Computed values

At the PBEsol level, Ba5Sr4Mg (P4/mmm) shows a volume per atom of 52.7 Å^3/atom.

At the PET-OMAD-S (machine-learned potential) level, HfSe₈Zr₃ (P1) shows a volume per atom of 22.4 Å^3/atom.

At the HSE06 level, AuC₂Nb₄Sn (C2/m) shows a volume per atom of 15.2 Å^3/atom.

According to PBEsol, CoNi₄Pd₃ (I4/mmm) has a volume per atom of 12.1 Å^3/atom.

According to r2SCAN, Zr5TiN6 (P-6) has a volume per atom of 12.7 Å^3/atom.

According to r2SCAN, Na4TlI5 (Immm) has a volume per atom of 36.1 Å^3/atom.

According to rigid-ion Morse (force field), O₄TiZr (P2₁) (remark: doubtful) has a volume per atom of 10.7 Å^3/atom.

According to PBEsol, B₄Co₃Ni (Pm) has a volume per atom of 7.6 Å^3/atom.

At the PBEsol level, Al₃As₅Ga₂InP (Cm) shows a volume per atom of 23.2 Å^3/atom.

According to PBEsol, GeTe₂ (I4̄2d) has a volume per atom of 31.7 Å^3/atom.

At the r2SCAN level, Cr₂Rh₃Zn (P4/mmm) shows a volume per atom of 13.5 Å^3/atom.

When MgMoN2 (P63/mmc) is measured, the volume is 9.68 Å³/atom (298 K, diffraction). According to MACE-MPA-0 (machine-learned potential), MgMoN2 (P63/mmc) has a volume per atom of 10.1 Å^3/atom.